First-principles data

[PBE] Eu2OTe (R-3m) (remark: doubtful): D(E) averaged from about 0.2 eV below to about 0.2 eV above E_F = 0.578 states/eV per atom, degree of spin polarisation around E_F = 94.97 %
[PBEsol] AuZr3 (Pm-3n), keeping the Ta3Au lattice: D(E) averaged from about 0.2 eV below to about 0.2 eV above E_F = 0.911 states/eV per atom
[PW91] Al2CoRh (C2/m) (remark: not the ground state): D(E) averaged from about 0.2 eV below to about 0.2 eV above E_F = 0.723 states/eV per atom, average v_F = 3.645 10⁵ m/s, degree of spin polarisation around E_F = -26.08 %, largest local magnetic moment (spin contribution) = 0.881 μ_B
[r2SCAN] Pt2MoNb (Pm), +1% (001) biaxial strain: D(E) averaged from about 0.2 eV below to about 0.2 eV above E_F = 0.826 states/eV per atom, strain energy = 3.532 meV per atom, average in-plane stress (tensile positive) = 3.806 GPa
[LDA] cubic LuH2, +1.5% (110) biaxial strain: D(E) averaged from about 0.2 eV below to about 0.2 eV above E_F = 0.196 states/eV per atom, average v_F = 7.033 10⁵ m/s, strain energy = 2.953 meV per atom, average in-plane stress (tensile positive) = 3.191 GPa
[r²SCAN+D3(BJ)] InB3N3Sb (Pmm2): D(E) averaged from about 0.2 eV below to about 0.2 eV above E_F = 0.158 states/eV per atom
[PBEsol] MoReS4, sheet: D(E) averaged from about 0.2 eV below to about 0.2 eV above E_F = 0.501 states/eV per atom
[r2SCAN] FeLaPS (P4/nmm): D(E) averaged from about 0.2 eV below to about 0.2 eV above E_F = 0.497 states/eV per atom
[revPBE] Cu2AsCl (P3m1): D(E) averaged from about 0.2 eV below to about 0.2 eV above E_F = 0.377 states/eV per atom, average v_F = 4.937 10⁵ m/s
[AM05] rock-salt TiC: D(E) averaged from about 0.2 eV below to about 0.2 eV above E_F = 0.150 states/eV per atom, average v_F = 5.631 10⁵ m/s, G_VRH = 195.5 GPa, polycrystalline Young's modulus (Hill) = 473.3 GPa, elastic stiffness coefficient c11 = 573.0 GPa, elastic stiffness coefficient c12 = 122.1 GPa [experiment: shear modulus 186 GPa (single crystal, 298 K), Young's modulus 450 GPa (fcc), C11 500 GPa (NaCl structure), C12 113 GPa]
[PBEsol] Ni3Au (Pm-3m): D(E) averaged from about 0.2 eV below to about 0.2 eV above E_F = 1.756 states/eV per atom, average v_F = 2.135 10⁵ m/s, degree of spin polarisation around E_F = -78.34 %, largest local magnetic moment (spin contribution) = 0.565 μ_B
[PBEsol] PdPt3GeSi3 (Pm), +4.5% (100) biaxial strain: D(E) averaged from about 0.2 eV below to about 0.2 eV above E_F = 0.350 states/eV per atom, strain energy = 46.96 meV per atom, average in-plane stress (tensile positive) = 10.11 GPa
[SCAN] MoW (Ama2): D(E) averaged from about 0.2 eV below to about 0.2 eV above E_F = 0.409 states/eV per atom
[r2SCAN] Pt (Fm-3m): D(E) averaged from about 0.2 eV below to about 0.2 eV above E_F = 1.748 states/eV per atom, average v_F = 4.362 10⁵ m/s, G_VRH = 48.92 GPa, polycrystalline Young's modulus (Hill) = 138.5 GPa, elastic stiffness coefficient c11 = 329.7 GPa, elastic stiffness coefficient c12 = 244.8 GPa [experiment: shear modulus 61 GPa (fcc), Young's modulus 171 GPa (fcc, 293 K, static), C11 346.7 GPa (cubic, single crystal), C12 251 GPa (fcc)]
[PBEsol] PtSi (P6_3/mmc): D(E) averaged from about 0.2 eV below to about 0.2 eV above E_F = 0.346 states/eV per atom, average v_F = 9.004 10⁵ m/s, structural energy difference relative to the Pnma form = 106.3 meV per atom
[PBE] MoCrTaC3 (P3m1), -1% (0001) biaxial strain: D(E) averaged from about 0.2 eV below to about 0.2 eV above E_F = 0.475 states/eV per atom, degree of spin polarisation around E_F = 3.88 %, largest local magnetic moment (spin contribution) = 1.516 μ_B, strain energy = 3.190 meV per atom, average in-plane stress (tensile positive) = -5.063 GPa